DFT results

## Ag2CO3 (P21/m), (001) surface, 14.8 Å film
HSE06@PBE results
EA: 5.1 eV

## bronze-phase TiO2(1 1 0) surface, 3.6 Å thick
HSEsol results
EA: 3.9 eV
experimental value: TiO2 (phase not stated): electron affinity 4.8 eV (single crystal, (110) face, derived from measured work function minus bulk Fermi level depth, UPS and conductivity)

## InGaAlP3(11-20) surface (P3m1, No. 156), 6.0 Å thick
PBE results
EA: 4.8 eV

## SnSi3 (P3m1), (11-20) surface, 10.0 Å film, hydrogen-capped
LDA results
EA: 3.6 eV

## Mg4ZnO5(0 0 1) surface (Immm, No. 71), 22.1 Å thick
LDA results
EA: 2.9 eV

## Bi2Te3, S dopant on a Te site (6-fold site) in a sheet, sublattice concentration 1/21
optB86b-vdW results
EA: 4.7 eV

## Ga2AlSb3(11-20) surface (P3m1, No. 156), 8.8 Å thick
PBE results
EA: 3.9 eV

## MgZnO2 (R-3m), (11-20) surface, 6.0 Å film
PBEsol results
EA: 3.8 eV

## orthorhombic GeSe, 2D sheet, number of layers: 1
LDA results
EA: 3.7 eV
experimental value: GeSe (Pnma): electron affinity 4.27 eV (ionisation energy less the band gap)

## 1T-PtSe2, 2D sheet, number of layers: 1
LDA results
EA: 4.6 eV

## WMoTe4 (C2/m, No. 12), 2D sheet, 2-layer
SCAN results
EA: 3.8 eV

## Ge2STe (Cm), (010) surface, 4.0 Å film
LDA results
EA: 4.2 eV